First-principles data

Crystal; Space group; Case; Functional; Remark; Result; measured
orthorhombic tantalum tungsten molybdenum sulfide TaW2MoS8; #25; -; r2SCAN+D3(BJ); -; calculated E_g 0.0 eV; -
monoclinic Li2CO3; -; -2.25% biaxial strain parallel to (100), zero out-of-plane strain; PBE+D4; -; calculated smallest valence-to-conduction band gap at the same k-point 5.120 eV; unstrained Li2CO3 (C2/c): optical gap 7.5 eV (roughly, between 7.1 and 7.6 eV by the onset's assumed shape, at 295 K, by reflection electron energy loss spectroscopy)
orthorhombic ordered Sr0.5Ca0.5TaO3; #44; -; LDA; -; mean atomic volume 12 A^3/atom; -
rhombohedral TiHfCN; #160; +2.25% shear, axes [1-100] and [0001]; LDA; -; "density of states N(E) averaged over approximately E_F ± 0.2 eV 0.300 states/eV per atom; ⟨v_F⟩ 6.588 10⁵ m/s"; -
monoclinic titanium tin platinum sulfide TiSnPt2S8; #12; -; PBE; -; hole conductivity effective mass (directional harmonic mean) 0.861 mₑ; -
orthorhombic ordered W0.75Mo0.25Si2; #65; -; PET-MAD-S 1.6 (machine-learned potential); -; mean atomic volume 13 A^3/atom; -
rhombohedral ordered In0.25Ga0.75Sb; #160; pressure: 8 GPa; vdW-DF-C09; -; mean atomic volume 27 A^3/atom; -
rhombohedral ordered InTe0.5S0.5; #166; -; MACE-MPA-0 (machine-learned potential); -; formation energy from the elements -0.3 eV atom⁻¹; -
rhombohedral lanthanum yttrium chromium oxide LaYCr2O6; #146; pressure: 5 GPa; HSE06; -; net magnetization 0.0 Bohr magnetons per atom; -
rhombohedral manganese cobalt titanium oxide MnCoTi2O6; #146; -; rigid-ion Morse (force field); -; mean atomic volume 11 A^3/atom; -
rhombohedral indium gallium aluminum phosphide InGa4AlP6; #146; (0001) in-plane biaxial strain of +1%; r2SCAN+D3(BJ); -; mean atomic volume 21 A^3/atom; -
monoclinic zirconium vanadium oxide ZrV3O8; #12; -; PET-OMat-S (machine-learned potential); -; mean atomic volume 11 A^3/atom; -
ScGaO3; Pnma; -; PBEsol; -; formation energy from the elements -2.8 eV atom⁻¹; -
cubic Pd; #225; -; rSCAN; -; mean atomic volume 15 A^3/atom; volume 14.71 Å³/atom (diffraction)
hafnium zirconium niobium selenide HfZrNbSe6; -; two-dimensional (2D) nanosheet, biaxial in-plane strain ε = +1.5%; revPBE; -; vacuum work function 5.0 eV; -
ordered Hf0.5Zr0.5S2; -; two-dimensional (2D) nanosheet, uniaxial strain of +3.6% parallel to the shortest primitive vector, no Poisson relaxation; PBE; -; E_vac − E_CBM 5.1 eV; -
orthorhombic InAlAsBi; #25; with the lattice vectors of InAlAsSb; HSE06; doubtful: the step to a band edge, which was taken from another method's bands, may not hold here; calculated E_g 0.0 eV; -
rhombohedral titanium cobalt palladium silicide TiCoPd3Si10; #160; -; PET-OMat-S (machine-learned potential); -; formation energy from the elements -0.3 eV atom⁻¹; -
InGaAlAs3; Cm; -; PBE; -; "calculated density 4.730 g cm⁻³; ⟨d_NN⟩ 2.514 Å; unit cell dimension a 15.41 Å; lattice constant b 4.154 Å; lattice parameter c 9.949 Å; β (conventional cell) 105.8 degrees"; -
monoclinic iron gallium phosphide Fe2GaP; #4; -; PBEsol; -; mean atomic volume 11 A^3/atom; -
CuPt-ordered Ga0.5Al0.5As; -; -; GFN1-xTB (tight binding); -; θ_D from elastic constants 298.1 K; -
trigonal ordered Mg0.5Zn0.5O; #156; +1% biaxial strain parallel to (0001), zero out-of-plane strain; mBJ; -; calculated E_g 3.3 eV; Mg0.5Zn0.5O (alloy): band gap 4.5 eV (film)
1T-TiS2; #164; (0001) in-plane biaxial strain of +1%; r2SCAN; -; calculated E_g 0.3 eV; unstrained TiS2 (C6 (CdI2 type), P-3m1): optical gap 0.7 eV (298 K, near-stoichiometric, slightly Ti-rich)
rock-salt TaC; Fm-3m; -1.6% biaxial strain in the (001) plane; PBE; -; "calculated density 14.63 g cm⁻³; ⟨d_NN⟩ 2.204 Å; shortest bond length from C to its first coordination sphere 2.204 Å; maximum first-shell bond length around carbon 2.255 Å; (001) out-of-plane strain 0.687 %"; unstrained TaC (NaCl type, Fm-3m): density 14.5 g/cm³ (X-ray density)